{"formula": "rhombohedral Ti5Re4Al", "sg": "R-3m", "xc": "r²SCAN", "V/N [Å^3/atom]": 15.1}
{"formula": "tetragonal NaPb4S5", "sg": "I4/m", "xc": "r2SCAN+rVV10", "V/N [Å^3/atom]": 24.8}
{"formula": "orthorhombic GaTaO4", "sg": "Pnc2", "xc": "r²SCAN", "V/N [Å^3/atom]": 10.6}
{"formula": "tetragonal MgBeSi2P4", "sg": "I-4", "xc": "HSE06", "V/N [Å^3/atom]": 18.7}
{"formula": "monoclinic La3Re2O10", "sg": "C2/m", "xc": "r²SCAN", "V/N [Å^3/atom]": 13.3, "measured": "volume 13.31 Å³/atom (diffraction)"}
{"formula": "rhombohedral Fe8Ir", "sg": "R-3", "xc": "r²SCAN", "V/N [Å^3/atom]": 12.1}
{"formula": "tetragonal Ru8Ir", "sg": "I4/mmm", "xc": "r²SCAN", "V/N [Å^3/atom]": 14.2}
{"formula": "orthorhombic Cu4Se5S", "sg": "Pmmn", "xc": "r²SCAN", "V/N [Å^3/atom]": 19.3}
{"formula": "trigonal Ir2Au", "sg": "P-3m1", "xc": "r²SCAN", "V/N [Å^3/atom]": 15.2}
{"formula": "Sc2TcGe2", "sg": "C2/m", "xc": "r²SCAN", "V/N [Å^3/atom]": 18.4}
{"formula": "monoclinic Sr2TiO(AsO4)2", "sg": "P21/c", "xc": "HSE06", "V/N [Å^3/atom]": 13.2}
{"formula": "cubic In2Ti2O7", "sg": "Fd-3m", "xc": "r2SCAN+U", "V/N [Å^3/atom]": 11.2}
{"formula": "tetragonal Pr2WC2", "sg": "P42/mnm", "xc": "r²SCAN", "V/N [Å^3/atom]": 17.9}
{"formula": "Ca2La2MgTi3O12", "sg": "P1", "xc": "HSE06", "V/N [Å^3/atom]": 11.7}
{"formula": "GeSiO4", "sg": "C2221", "xc": "r²SCAN", "V/N [Å^3/atom]": 14.3}
{"formula": "orthorhombic BaZn2O3", "sg": "Pna21", "xc": "r²SCAN", "V/N [Å^3/atom]": 14.8}